K₂TlScBr₆ [Fm3̄m] was studied in DFT (PBE), where its conduction-band effective mass equals 1.16 m₀.
Within DFT (PBEsol), ordered Al₀.₅In₀.₅N [C2/m] is found to have a ρ_calc of 6.686 g/cm3, a nearest-neighbor distance averaged over all atoms of 2.129 Å, a length of lattice vector a of 10.24 Å, a lattice parameter b of 3.080 Å, a c-axis length of 5.432 Å and a conventional unit cell angle β of 100.1 °.
Within GFN1-xTB (tight binding), ordered Mo₀.₅W₀.₅S₀.₅Se₁.₅ [P3m1] (+1.5% [0001] uniaxial strain) (remark: doubtful: it relaxed to a cell whose proportions differ from the given one's by over 8%) is found to have a conduction-band effective mass of 0.93 m₀.
Within r2SCAN meta-GGA, ZrRu₂Nb₂N₅ [Imm2] (P = 5 GPa) is found to have a computed electronic band gap of 0.00 eV.
rocksalt magnesium monoxide was studied in DFT (PBEsol), where its atomic volume equals 9.4 Å^3/atom. Measurements on MgO (Fm-3m) find a volume of 9.35 Å³/atom (300 K, diffraction).
Within PW91, GaAlSbBi [P3m1] (remark: doubtful) is found to have a G_Hill of 22.92 GPa, a VRH-averaged elastic modulus E of 58.27 GPa, an elastic constant C11 of 75.35 GPa, an elastic constant C12 of 32.67 GPa, an elastic constant C13 of 18.64 GPa and an elastic constant C33 of 91.04 GPa.
Within DFT (PBEsol), ZnMnS₂ [Cm] is found to have a magnetic moment of 0.00 μ_B/atom.
Within r2SCAN meta-GGA, anatase iridium(IV) oxide [I4₁/amd] is found to have an enthalpy of formation of -0.63 eV per atom. When IrO2 (P42/mnm) is measured, the formation enthalpy is -241.5 kJ/mol (298 K).
TiW [R3] was studied in DFT (PBEsol), where its atomic volume equals 15.9 Å^3/atom.
Within PET-OMat-S (machine-learned potential), Sn₂FeTaO₆ [P4/mmm] (remark: without LO-TO splitting) is found to have a highest phonon wavenumber at q = 0 (without LO–TO splitting) of 708 cm^-1.
Within DFT-LDA, ordered AlIn₀.₅Ga₀.₅Se₃ [R3] is found to have a ρ_calc of 5.555 g/cm3, a nearest-neighbor distance averaged over all atoms of 2.524 Å, a length of lattice vector a of 6.495 Å, a c-axis length of 17.49 Å and an average distance from the Se site to its first coordination shell of 2.570 Å.
Within DFT (PBE), Ag2TaNbO6 [R-3] is found to have an atomic volume of 12.4 Å^3/atom.
stishovite (SiO2) [P42/mnm] (+2.4% uniaxial strain along [110], other dimensions held) was studied in r2SCAN meta-GGA, where its elastic strain energy equals 8.392 meV per atom and its σ (uniaxial, tension positive) equals 13.80 GPa.
ZrTi₂N₃ [Immm] (+0.5% equibiaxial strain in (010)) was studied in DFT (PBE), where its length of lattice vector a equals 3.108 Å, its lattice parameter b equals 4.381 Å, its c-axis length equals 9.333 Å, its ρ_calc equals 5.984 g/cm3, its nearest-neighbor distance averaged over all atoms equals 2.144 Å and its shortest bond length from Zr to its first coordination sphere equals 2.190 Å.
MgAs2TiS6 [R3] was studied in AM05 (remark: doubtful: it includes the strain energy of another functional's geometry), where its enthalpy of formation equals -0.64 eV per atom.
RhCu3Al8 [C2] was studied in DFT-LDA, where its length of lattice vector a equals 7.596 Å, its lattice parameter b equals 5.974 Å, its c-axis length equals 7.771 Å, its ρ_calc equals 4.910 g/cm3, its nearest-neighbor distance averaged over all atoms equals 2.475 Å and its conventional unit cell angle β equals 102.3 °.